Simulation summary

Crystal & Space group & Case & Theory & Remark & top zone-centre optical mode [1/cm] & experiment \\
\hline
rhombohedral Au$_{3}$In$_{2}$P$_{5}$ & R3m & - & DFT-PBEsol & without LO-TO splitting & 305 & - \\
Zr2Pt2GaSb & I-42d & +1.6% uniaxial strain along [110] & DFT-r2SCAN & without LO-TO splitting & 232 & - \\
RhPt2Zn & P4/mmm & - & HSE12s & without LO-TO splitting & 224 & - \\
rhombohedral Bi$_{2}$LuNaO$_{6}$ & R3 & - & r2SCAN+D3(BJ)-ATM & without LO-TO splitting & 555 & - \\
FeCd2Ag & P4/mmm & +2% biaxial strain in the (001) plane & MACE-MPA-0 (machine-learned potential) & without LO-TO splitting & 178 & - \\
orthorhombic CFLaN$_{2}$ & Cmcm & - & DFT-PBEsol & without LO-TO splitting & 2092 & - \\
CsCl-type LiPd & - & ε$_{biax}$ = +2% in the (111) plane & DFT-PBEsol & without LO-TO splitting & 408 & - \\
tetragonal ordered Rb$_{0.5}$Li$_{0.5}$Cl & P4/nmm & uniaxial strain ε = +2.4% along [001] & DFT-PBEsol & without LO-TO splitting & 382 & - \\
trigonal ordered Sn$_{0.5}$Ge$_{1.5}$C & P3m1 & at a pressure of 7.5 GPa & PET-MAD-S 1.6 (machine-learned potential) & without LO-TO splitting & 721 & - \\
tetragonal Ir$_{5}$Ni & P4/mmm & - & PET-OMat-S (machine-learned potential) & without LO-TO splitting & 243 & - \\
Ca2Al2Se5 & P-3m1 & - & vdW-DF3-opt1 & without LO-TO splitting & 461 & - \\
TaAlPt4 & F-43m & - & HISS & without LO-TO splitting & 315 & - \\
rhombohedral Cd$_{2}$HgS$_{2}$Se & R3m & - & DFT (LDA) & without LO-TO splitting & 289 & - \\
monoclinic AgGa$_{2}$NaS$_{2}$Te$_{2}$ & C2 & - & DFT-PBEsol & without LO-TO splitting & 338 & - \\
monoclinic Cu$_{2}$Se$_{3}$Si & Cc & - & DFT-HSE06 & without LO-TO splitting & 451 & - \\
trigonal Ga$_{2}$In$_{2}$NSb$_{3}$ & P3m1 & applied [11$\bar{2}$0]–[0001] shear of +3.6% & DFT-r2SCAN & without LO-TO splitting & 508 & - \\
tetragonal BiNbO$_{4}$ & I4$_{1}$/a & - & MACE-MPA-0 (machine-learned potential) & without LO-TO splitting & 722 & BiNbO4 (Pnna): highest zone-centre phonon 894 cm⁻¹ (powder, Raman scattering at room temperature) \\
Cu2CdGeS4 & I-42m & - & PET-MAD-S 1.6 (machine-learned potential) & without LO-TO splitting & 355 & Cu2CdGeS4 (Pmn21): highest zone-centre phonon 388 cm⁻¹ (powder, 295 K, micro-Raman) \\
cubic FeSi$_{2}$ & Fm$\bar{3}$m & ε$_{biax}$ = +1.2% in the (001) plane & DFT-PBEsol & without LO-TO splitting & 328 & - \\
Mg5ZnSe2Te4 & P3m1 & - & PET-OMAD-S (machine-learned potential) & without LO-TO splitting & 307 & - \\
cubic Ba$_{2}$IrO$_{6}$Zn & Fm$\bar{3}$m & ε$_{biax}$ = +2% in the (001) plane & DFT-r2SCAN & not the ground state; without LO-TO splitting & 726 & - \\
orthorhombic MnW$_{3}$ & Cmmm & - & PET-OMat-S (machine-learned potential) & without LO-TO splitting & 271 & - \\
Ca4AuCu & I422 & +2% biaxial strain in the (001) plane & DFT-PBEsol & without LO-TO splitting & 184 & - \\
Li2SOH2 & Pmn21 & - & B3LYP & without LO-TO splitting & 3754 & - \\